Calculated properties

Ti3PdAl2 (R-3m); r2SCAN (remark: the magnetic order is undecided); site magnetic moment (max.) 0.72 Bohr magnetons; magnetization 0.00 T; absolute spin polarisation at the Fermi level 0.0 %; ferromagnetic stabilization energy relative to the lowest competing magnetic order -6 meV per magnetic atom
B2SiV2 (Cmmm, No. 65); r2SCAN; bulk modulus B_0 237 GPa
CsF2Li (Ima2, No. 46); r2SCAN0; mean atomic volume 17.2 Å³/atom [observed: CsF2Li (C2/c): volume = 17.88 Å³/atom (diffraction)]
perchlorate of potash (P41212, No. 92); DD-r2SCANH; calculated energy band gap 11.02 eV [observed: KClO4 (Pnma): band gap = 6.0 eV (approximate value)]
magnesium metasilicate (Cc, No. 9); r2SCAN; ion-clamped dielectric constant (r²SCAN) 2.35 [observed: MgSiO3 (Pbca): electronic permittivity = 2.76 (along a, 60 K, polarised infrared reflectance)]
BIr2Pt4Zr2 (I4/mmm, No. 139); PBE; mean atomic volume 15.5 Å³/atom
vacancy-ordered double perovskite rubidium hexachlorostannate(IV); G0W0 with the Bethe-Salpeter equation (from r2SCAN); calculated optical gap E_opt from G_0W_0 plus the Bethe-Salpeter equation 4.31 eV; lowest direct exciton energy (G0W0+BSE) 4.31 eV; calculated binding energy of the exciton associated with the optical gap 1.21 eV [observed: optical gap = 4.42 eV (powder, diffuse reflectance)]
KN4Nb3O2 (C2/c, No. 15); r2SCAN+rVV10; crystal density 4.63 g cm⁻³; energy relative to competing phases 55 meV atom⁻¹; energy of cohesion 6.25 eV/atom
LiO2Tl (I41/amd, No. 141); r2SCAN (remark: the crystal is unstable); decomposition energy per O2 released 1.63 eV per molecule
KPtF3 (Pm-3m); r2SCAN; magnetic moment per atom 0.00 μB per atom
O3PtRa (C2/m, No. 12); vdW-DF3-opt2; magnetic moment per atom 0.00 μB per atom
irarsite (AsIrS) (P213, No. 198); r2SCAN with spin-orbit coupling; VBM spin splitting (r2SCAN) 135 meV; r²SCAN spin-splitting energy ΔE at the CBM 0.000 meV; Rashba parameter at the conduction band minimum (r2SCAN) 0.02 eV Å; valley splitting at the valence band maximum (r2SCAN) 0.000 meV
AsNdZr (P4/nmm, No. 129); r2SCAN; mean atomic volume 24.0 Å³/atom
FeK3MnS4 (P1, No. 1); HSE06; site magnetic moment (max.) 4.13 Bohr magnetons; magnetization 0.00 T; ferromagnetic stabilization energy relative to the lowest competing magnetic order -241 meV per magnetic atom
CeNi2GeP (I4mm); r2SCAN; ΔE_f -0.89 eV/atom
CuMnTi2 (P4/nmm, No. 129); r2SCAN; crystal density 6.51 g cm⁻³; energy of cohesion 4.26 eV/atom; D(E_F) 0.40 per eV per atom
magnesium monosulfide (P63mc, No. 186); HSE06; calculated smallest direct band-gap energy E_g,dir 4.53 eV
tetrataenite (FeNi); PBE with spin-orbit coupling in second variation; PBE orbital magnetic moment of the most magnetic atom 0.055 Bohr magnetons
CoCs3S3 (P63/m, No. 176); r2SCAN; mean atomic volume 41.1 Å³/atom
Fe2GeN3 (Cmc21, No. 36); r2SCAN; ΔE_f -0.10 eV/atom
MoPZr (P-62m, No. 189); r2SCAN; magnetic moment per atom 0.00 μB per atom
BiBrO2Sr (P21/m, No. 11); HSE06; calculated energy band gap 4.52 eV
P2S2Se (Cm, No. 8); r2SCAN; mean atomic volume 28.9 Å³/atom
RbBa2Nb3O10 (Cmcm); evGW0; calculated energy band gap 3.33 eV